crystal & symmetry & measured & functional & V/N [Å^3/atom] \\
\hline
orthorhombic BaAl4S7 & Cmm2, No. 35 & BaAl4S7 (Pmn21): volume 22.61 Å³/atom (293 K, diffraction) & r2SCANh & 22 \\
orthorhombic TaPtSi & Pnma, No. 62 & - & DFT (PBE) & 15 \\